Simulation summary

Calculations on CdMg3O4 [R3m] with PET-OMat-S (machine-learned potential) yield a bulk modulus of 105 GPa. With HSE12, we obtain for As1 Bi1 Lu2 O8 [C2, monoclinic] (under biaxial strain of +2.4% in the (001) plane) (remark: doubtful: the cells may differ in a second way, such as a distortion that only some of them made, so their differences needn't come from the stated change) a calculated min. direct gap of 3.519 eV. Calculations on S1 Sc2 Te1 [R3m, rhombohedral] (biaxially strained by +2% in the (11-20) plane, cell otherwise fixed) with BEEF-vdW yield a Fermi velocity averaged over the Fermi surface of 2.517 10⁵ m/s, a strain-induced change in total energy of 9.270 meV atom⁻¹ and an average in-plane normal stress (+ tensile, − compressive) of 3.419 GPa. Calculations on O5 Ta2 [Cmmm, orthorhombic] (under biaxial strain of +2.4% in the (100) plane) with HSE06 hybrid DFT yield a maximum first-shell bond length around oxygen of 2.260 Å and a perpendicular strain ε⊥ along the (100) normal of -1.627 %. With r2SCAN+D3(BJ), we obtain for Ge1 Se6 Sn2 [C2/m, monoclinic] an average Ge-site bond length (6 nearest neighbors) of 2.592 Å. With r2SCAN meta-GGA, we obtain for N3 Ti1 W2 [R32, rhombohedral] a calculated Eg of 0.00 eV. Calculations on S1 Te1 V1 [P-6m2, hexagonal] with r2SCAN+rVV10 yield a net magnetic moment μ of 0.38 μB/atom. With DFT (PBEsol), we obtain for Ba2 S1 Se3 Sn1 Sr1 [Pm, monoclinic] (remark: without LO-TO splitting) a top zone-centre optical mode of 195 cm^-1. Calculations on antifluorite K2O [Fm-3m] with DFT-LDA yield a volume per atom of 19.7 Å3/atom. When it is measured, the volume is 22.22 Å³/atom (diffraction). With r2SCAN meta-GGA, we obtain for Cs2 Na1 Se2 Ta1 Te2 [C2, monoclinic] a density ρ of 4.636 g/cc, a mean nearest-neighbour distance of 2.839 Å, a unit cell dimension a of 11.46 Å, a unit-cell parameter b of 9.198 Å, a c-axis lattice parameter of 7.681 Å and a β angle of the conventional unit cell of 128.7 °. With HSE06 hybrid DFT, we obtain for Pb4SeTe3 [R-3m] a calculated Eg of 1.07 eV. Calculations on Nb1 Ti2 Zn1 [I4/mmm, tetragonal] with PET-OMat-S (machine-learned potential) yield a bulk modulus of 124 GPa. With HSE06 hybrid DFT, we obtain for Mg2 O5 Zn3 [I4/mmm, tetragonal] a calculated min. direct gap of 4.511 eV. In experiments on Zn0.6Mg0.4O (alloy, wurtzite, P63mc), the optical gap is 4.35 eV (film, 298 K, direct-gap plot, excitonic edge, barrier layer, optical transmittance). Calculations on CsCl-type SrTe [Pm-3m, cubic] with HSE06 hybrid DFT (remark: doubtful: it includes the strain energy of another functional's geometry) yield an energy relative to the rock-salt phase of 257.8 meV atom⁻¹. Calculations on Ge5 Si3 [Pmm2, orthorhombic] with OFR2 yield an E_f of 0.01 eV/atom. Calculations on Cl4 In1 K1 [I-4, tetragonal] with HSE06 hybrid DFT (remark: doubtful: it relaxed to a cell whose proportions differ from the given one's by over 8%) yield a volume per atom of 38.4 Å3/atom. Calculations on PdNiCuSi [I-4m2] (on the lattice of PdNiCuGa) with HSE06 hybrid DFT yield a D(E) averaged from about 0.2 eV below to about 0.2 eV above EF of 0.297 states/eV per atom, a DOS spin polarization near EF of 2.42 % and a largest atomic spin magnetic moment of 0.494 Bohr magnetons. Calculations on Cr1 Fe2 Pd2 [I4/mmm, tetragonal] with DFT (PBEsol) (remark: doubtful) yield a bulk modulus of 190 GPa. With DFT (PBEsol), we obtain for B1 Te1 Ti2 [R-3m, rhombohedral] (in the unit cell of Hf2BTe) a lowest q = 0 optical phonon frequency ν_opt (minus sign if imaginary) of 94.19 cm^-1. Calculations on Cd4 S2 Se3 Zn1 [R3m, rhombohedral] (under biaxial strain of +2% in the (0001) plane) with PET-OMAD-S (machine-learned potential) (remark: without LO-TO splitting) yield a top zone-centre optical mode of 285 cm^-1. Calculations on Al5 As1 P4 [I-4, tetragonal] (at a pressure of 2 GPa) with DFT (PBEsol) yield a volume per atom of 20.5 Å3/atom. With HSE06 hybrid DFT, we obtain for ScNbMoGa [P4mm] (+1% biaxial strain in the (110) plane) a lowest q = 0 optical phonon frequency ν_opt (minus sign if imaginary) of 76.31 cm^-1. Calculations on Al1 Ga3 N2 P2 [P3m1, trigonal] (in the unit cell of AlGa3N2As2) with DFT (PBEsol) (remark: doubtful: differences from other cells or methods may come from unequal k-meshes, smearings or other settings; without LO-TO splitting) yield a top zone-centre optical mode of 584 cm^-1. With OFR2, we obtain for Mg1 Mn1 Pt2 [Pmmm, orthorhombic] (+0.75% strain applied along the [110] axis) a net magnetic moment μ of 0.00 μB/atom.